Calculated properties

Task: estimate the HISS result for Ti$_{6}$HfNb$_{2}$In$_{3}$ [Cmmm, orthorhombic].
Answer: V/N 18.5 Å³/atom

Task: estimate the r²SCAN result for V$_{2}$Pd$_{3}$ [I4/mmm, tetragonal].
Answer: V/N 14.1 Å³/atom

Task: estimate the TM result for CuSnAsSb [R3m, rhombohedral].
Answer: V/N 25.4 Å³/atom

Task: estimate the r²SCAN result for GaAl$_{2}$As$_{2}$P [Cm, monoclinic].
Answer: V/N 22.0 Å³/atom

In experiments on unstrained AgAlO2 (P63/mmc), the volume is 11.09 Å³/atom (diffraction).
Task: estimate the r²SCAN result for delafossite silver aluminum oxide [R-3m, rhombohedral] (-1.5% (10-10) biaxial strain).
Answer: V/N 10.8 Å³/atom

Task: estimate the r²SCAN result for Al$_{6}$As$_{5}$Sb [P3m1, trigonal] (-1.5% (0001) biaxial strain).
Answer: V/N 23.4 Å³/atom

Q: What does PBEsol give for HfPd [P2$_{1}$/m, monoclinic]?
A: The V/N is 18.1 Å³/atom.

Task: estimate the r²SCAN result for Cr$_{4}$In [P-1, triclinic].
Answer: V/N 13.0 Å³/atom

Task: estimate the r²SCAN result for InGa$_{2}$AlAs$_{4}$ [Amm2, orthorhombic] (-1% [100] uniaxial strain).
Answer: V/N 24.0 Å³/atom

Q: What does MACE-MPA-0 (machine-learned potential) give for HfNbCAl [P6$_{3}$mc, hexagonal]?
A: The V/N is 15.8 Å³/atom.

Task: estimate the PBEsol result for LaPd$_{2}$Pt$_{2}$Ag [Imm2, orthorhombic].
Answer: V/N 17.9 Å³/atom

Q: What does LDA give for ordered Sn$_{0.6}$Ge$_{0.4}$Te$_{2}$ [P-3m1, trigonal]?
A: The V/N is 29.1 Å³/atom.

Q: What does HSE06 give for MgAgAl$_{4}$ [C2/m, monoclinic] (+0.8% (001) biaxial strain)?
A: The V/N is 17.6 Å³/atom.

Task: estimate the HSE06 result for AuZn$_{2}$Ge [P6$_{3}$/mmc, hexagonal].
Answer: V/N 17.8 Å³/atom

In experiments on unstrained Ni2B (I4/mcm), the volume is 8.82 Å³/atom (diffraction).
Task: estimate the HSE03 result for dinickel boride [I4/mcm, tetragonal] (-1% (001) biaxial strain).
Answer: V/N 8.4 Å³/atom

Q: What does r²SCAN+D3(BJ) give for SeAsPO$_{6}$F$_{2}$ [P3, trigonal]?
A: The V/N is 13.4 Å³/atom.